At the PET-OMat-S (machine-learned potential) level, Zn3Sb2 in Pn-3m, No. 224 shows a volume of 26.3 Å3/atom. At the PET-OMAD-S (machine-learned potential) level, In2GaAs3 in P3m1 shows a volume of 26.4 Å3/atom. According to GGA-PBEsol, GaAu2Sb in Pmn2_1, No. 31 has a volume of 19.9 Å3/atom. At the EAM (force field) level, Au7Ag in Pmmm (-0.75% uniaxial strain along [001]) shows a volume of 16.9 Å3/atom. At the r2SCAN+rVV10 level, HfSnS2Se2 in P2/m, No. 10 shows a volume of 24.4 Å3/atom. According to GGA-PBE, Y2OTe2 in P-6m2, No. 187 has a volume of 28.0 Å3/atom. When NaF (Fm-3m) is measured, the volume is 12.44 Å³/atom (303 K, diffraction). At the SCAN level, villiaumite (NaF) shows a volume of 12.1 Å3/atom. According to MACE-MPA-0+D3(BJ) (machine-learned potential), ordered Cd0.5Hg0.5Te in P3m1, No. 156 (under 1 GPa) has a volume of 34.3 Å3/atom. Experimentally, unstrained NbPd3 (I4/mmm) has a volume of 14.90 Å³/atom (diffraction). At the PET-OMat-S (machine-learned potential) level, D022 NbPd3 in I4/mmm (+1.6% biaxial strain in the (100) plane) shows a volume of 15.8 Å3/atom. At the r²SCAN level, NbHfSr2O6 in P4/mmm, No. 123 (under 3 GPa) shows a volume of 13.4 Å3/atom. According to DFT-LDA, Ga2TeSe in P-6m2 (-2.4% biaxial strain in the (0001) plane) has a volume of 25.8 Å3/atom. At the PET-OMat-S (machine-learned potential) level, TiSi6C7 in R3m, No. 160 shows a volume of 10.9 Å3/atom. At the WC level, SiIn in I-4m2, No. 119 shows a volume of 21.2 Å3/atom. In the lab, Mg2Si (Fm-3m) shows a volume of 21.22 Å³/atom (diffraction). According to r²SCAN, β-Mg2Si has a volume of 21.1 Å3/atom. According to MACE-MPA-0 (machine-learned potential), antiperovskite SnSr3O has a volume of 27.5 Å3/atom. According to PET-OMat-S (machine-learned potential), AuNi in R-3m, No. 166 has a volume of 14.5 Å3/atom. According to PBE+D3(BJ), TiWS2Se2 in Cm, No. 8 has a volume of 18.9 Å3/atom. Experiment gives Al3Ta (I4/mmm) a volume of 15.75 Å³/atom (293 K, diffraction). At the r²SCAN level, D022 Al3Ta shows a volume of 15.6 Å3/atom. At the r²SCAN level, MoTi3N2 in Imm2, No. 44 ([001] axis strained uniaxially by +3%) shows a volume of 12.7 Å3/atom. Experimentally, VTaO5 (Pnma) at ambient pressure has a volume of 16.19 Å³/atom (diffraction). According to PET-OMAD-S (machine-learned potential), VTaO5 in Pm, No. 6 (under 5 GPa) has a volume of 11.7 Å3/atom. According to GGA-PBEsol, NiPdGe in P4/nmm, No. 129 ((001) biaxial strain, ε = +3%) has a volume of 13.8 Å3/atom. At the GGA-PBE level, AuSbS2 in C2/m, No. 12 (under 1.5 GPa) shows a volume of 21.3 Å3/atom. At the GGA-PBE level, Sn3SSeTe in I4mm, No. 107 shows a volume of 29.2 Å3/atom. According to PET-OMAD-S (machine-learned potential), MoTiNa2O6 in R3, No. 146 ((0001) biaxial strain, ε = -3%) has a volume of 10.9 Å3/atom.